First-principles data

[DFT (PBEsol)] orthorhombic GaAl₂Sb₃ in Imm2: length of lattice vector a = 4.355 angstrom, lattice constant b = 13.05 angstrom, lattice parameter c = 6.143 angstrom, calculated density = 4.652 g/cm^3, mean nearest-neighbour distance = 2.656 angstrom, shortest interatomic distance = 2.649 angstrom
[DFT (PBE)] monoclinic Al₄P₂AsSb in Pm, Si_{P} (site 2 of 2), 12.5% Si: length of lattice vector a = 7.069 angstrom, lattice constant b = 4.044 angstrom, lattice parameter c = 7.099 angstrom, average of the 4 shortest interatomic distances from the doping site = 2.476 angstrom, change in average atomic volume = 0.512 %
[PBE+D3(BJ)] trigonal TaWS₂Se₂ in P3m1, Sb_{Se} (site 1 of 4), 1 in 12: length of lattice vector a = 3.258 angstrom, lattice parameter c = 25.19 angstrom, average of the 3 shortest interatomic distances from the doping site = 2.943 angstrom, change in average atomic volume = -0.046 %
[DFT (PBEsol)] orthorhombic CoWP in Pnma: length of lattice vector a = 5.730 angstrom, lattice constant b = 3.711 angstrom, lattice parameter c = 6.677 angstrom, calculated density = 12.80 g/cm^3, mean nearest-neighbour distance = 2.233 angstrom, shortest interatomic distance = 2.165 angstrom
[DFT (r2SCAN)] orthorhombic TaNb₂MoAl₁₂ in Pmmm, Ge_{Al} (site 6 of 6), 8.33% Ge: length of lattice vector a = 3.846 angstrom, lattice constant b = 7.601 angstrom, lattice parameter c = 8.463 angstrom, average of the 12 shortest interatomic distances from the doping site = 2.832 angstrom, change in average atomic volume = -0.037 %
[DFT (r2SCAN)] zinc-blende GaAs in F-43m, Si substituting for As, 6.25% Si: length of lattice vector a = 5.662 angstrom, average of the 4 shortest interatomic distances from the doping site = 2.383 angstrom, change in average atomic volume = -0.280 %
[DFT (PBE)] monoclinic Y₂Sc₂InN₅ in C2/m, O_{N} (next to 2 In, 1 Sc and 3 Y), 1 in 15: length of lattice vector a = 10.96 angstrom, lattice constant b = 3.337 angstrom, lattice parameter c = 8.197 angstrom, average of the 6 shortest interatomic distances from the doping site = 2.426 angstrom, change in average atomic volume = -0.227 %
[DFT (PBEsol)] TiN (titanium mononitride), Cl_{N}, 1 in 16: length of lattice vector a = 4.262 angstrom, average of the 6 shortest interatomic distances from the doping site = 2.365 angstrom, change in average atomic volume = 4.048 %
[DFT (PBEsol)] tetragonal SnSi₂C₃ in I-4m2: length of lattice vector a = 3.232 angstrom, lattice parameter c = 13.82 angstrom
[DFT (PBEsol)] orthorhombic PbSnOF₂ in Pmmn: length of lattice vector a = 7.955 angstrom, lattice constant b = 7.971 angstrom, lattice parameter c = 5.584 angstrom, calculated density = 7.126 g/cm^3, mean nearest-neighbour distance = 2.281 angstrom, shortest interatomic distance = 2.116 angstrom
[DFT (PBEsol)] rhombohedral Ni₃TeO₆ (trinickel tellurate) in R3, Nb_{Te}, 1 in 4: length of lattice vector a = 5.037 angstrom, lattice parameter c = 13.77 angstrom, average of the 6 shortest interatomic distances from the doping site = 2.014 angstrom, change in average atomic volume = -1.048 %
[DFT (PBEsol)] tetragonal Mg₂SnSiN₄ in I-4, Zn_{Mg} (site 1 of 2), 1 in 8: length of lattice vector a = 4.699 angstrom, lattice parameter c = 8.795 angstrom, average of the 4 shortest interatomic distances from the doping site = 2.049 angstrom, change in average atomic volume = -0.541 %
[DFT (PBEsol)] HfC, (001) film, about 14 Å thick: length of lattice vector a = 3.259 angstrom, mean nearest-neighbour distance = 2.264 angstrom, geometric thickness (center to center of the outermost atoms) = 11.58 angstrom
[r2SCAN+D3(BJ)] Mg3H4O5 in P-3m1: length of lattice vector a = 3.062 angstrom, lattice parameter c = 11.83 angstrom
[DFT (r2SCAN)] SnGe in Imm2, As substituting for Ge (site 2 of 5), 20% As: length of lattice vector a = 4.449 angstrom, lattice constant b = 4.378 angstrom, lattice parameter c = 30.26 angstrom, average of the 4 shortest interatomic distances from the doping site = 2.695 angstrom, change in average atomic volume = 2.147 %
[DFT (LDA)] Hf3ZrO8 in Pmm2, V substituting for Hf (site 1 of 2), 1 in 6: length of lattice vector a = 3.412 angstrom, lattice constant b = 7.313 angstrom, lattice parameter c = 5.133 angstrom, average of the 8 shortest interatomic distances from the doping site = 2.212 angstrom, change in average atomic volume = 0.239 %
[DFT (PBE)] Bi (elemental bismuth), thin (11-20)-oriented layer, about 12 Å thick: length of lattice vector a = 4.827 angstrom, lattice constant b = 6.655 angstrom, mean nearest-neighbour distance = 3.006 angstrom, geometric thickness (center to center of the outermost atoms) = 8.806 angstrom
[DFT (LDA)] monoclinic Pb₃ZrTi₂O₉ in Cm, F_{O} (site 3 of 6), 1 in 18: length of lattice vector a = 9.871 angstrom, lattice constant b = 5.601 angstrom, lattice parameter c = 6.923 angstrom, average of the 2 shortest interatomic distances from the doping site = 2.196 angstrom, change in average atomic volume = 0.558 %
[DFT (PBEsol)] rhombohedral BiRuO₃ in R3c, Sn_{Bi}, 1 in 6: length of lattice vector a = 5.724 angstrom, lattice parameter c = 12.30 angstrom, average of the 6 shortest interatomic distances from the doping site = 2.289 angstrom, change in average atomic volume = -1.299 %
[rVV10] hexagonal TlGaSSe in P-6m2: length of lattice vector a = 3.932 angstrom, lattice parameter c = 16.23 angstrom
[DFT (PBE)] trigonal Ga₂AsBi in P3m1: length of lattice vector a = 4.302 angstrom, lattice parameter c = 7.111 angstrom, calculated density = 6.169 g/cm^3, mean nearest-neighbour distance = 2.582 angstrom, shortest interatomic distance = 2.516 angstrom
[DFT (r2SCAN)] rhombohedral Ge₇Si in R3m, P_{Ge} (site 3 of 7), 1 in 28: length of lattice vector a = 3.997 angstrom, lattice parameter c = 39.04 angstrom, average of the 4 shortest interatomic distances from the doping site = 2.429 angstrom, change in average atomic volume = 0.364 %
[DFT (PBEsol)] Nb4C3Si in P63/mmc: length of lattice vector a = 3.151 angstrom, lattice parameter c = 22.88 angstrom
[DFT (r2SCAN)] monoclinic CuP₂ (copper diphosphide) in P2₁/c: length of lattice vector a = 5.765 angstrom, lattice constant b = 4.789 angstrom, lattice parameter c = 7.497 angstrom [experiment: a = 5.8, b = 4.806, c = 7.526 Å (X-ray diffraction, on the paper's own axes)]
[DFT (PBE)] In2Ga5P5As2 in R3m, Se substituting for As (site 2 of 2), 16.7% Se: length of lattice vector a = 4.052 angstrom, lattice parameter c = 69.45 angstrom, average of the 4 shortest interatomic distances from the doping site = 2.591 angstrom, change in average atomic volume = 1.075 %
[DFT (PBE)] ZrSi2-type hafnium disilicide: length of lattice vector a = 3.681 angstrom, lattice constant b = 14.58 angstrom, lattice parameter c = 3.663 angstrom, calculated density = 7.927 g/cm^3, mean nearest-neighbour distance = 2.573 angstrom, shortest interatomic distance = 2.419 angstrom [experiment: a = 3.672, b = 14.57, c = 3.641 Å (diffraction, on the paper's own axes), density = 7.98 g/cm³ (theoretical density)]
[DFT (r2SCAN)] hcp titanium, Sc_{Ti}, 1 in 36: length of lattice vector a = 2.946 angstrom, lattice parameter c = 4.645 angstrom, average of the 12 shortest interatomic distances from the doping site = 2.952 angstrom, change in average atomic volume = 0.914 %
[DFT (PBE)] SnSi3 in C2/m, Bi substituting for Sn, 1 in 8: length of lattice vector a = 15.24 angstrom, lattice constant b = 3.993 angstrom, lattice parameter c = 7.092 angstrom, average of the 4 shortest interatomic distances from the doping site = 2.755 angstrom, change in average atomic volume = 0.732 %
[DFT (PBEsol)] monoclinic NiCuSe₂S₂ in P2/m: length of lattice vector a = 4.787 angstrom, lattice constant b = 3.638 angstrom, lattice parameter c = 5.752 angstrom, calculated density = 5.708 g/cm^3, mean nearest-neighbour distance = 2.284 angstrom, angle β between the conventional lattice vectors a and c = 90.54 degrees
[DFT (PBE)] rhombohedral Ba₂MgB₆O₁₂ in R-3, Na_{Ba}, 1 in 4: length of lattice vector a = 7.136 angstrom, lattice parameter c = 17.12 angstrom, average of the 9 shortest interatomic distances from the doping site = 2.890 angstrom, change in average atomic volume = -0.108 %
[DFT (PBEsol)] GeSiP₂, 2D sheet: length of lattice vector a = 3.555 angstrom, lattice constant b = 10.51 angstrom, mean nearest-neighbour distance = 2.295 angstrom, geometric thickness (center to center of the outermost atoms) = 4.836 angstrom, mean Ge–neighbor distance (4 nearest neighbors) = 2.355 angstrom
[DFT (PBEsol)] ThSi2-type barium digermanide: length of lattice vector a = 4.732 angstrom, lattice parameter c = 14.64 angstrom, calculated density = 5.724 g/cm^3, mean nearest-neighbour distance = 2.772 angstrom, shortest interatomic distance = 2.462 angstrom [experiment: a = 4.755, c = 14.73 Å (alpha-ThSi2 type, high-pressure phase, X-ray diffraction), density = 5.6 g/cm³ (alpha-ThSi2 type, high-pressure phase, measured density)]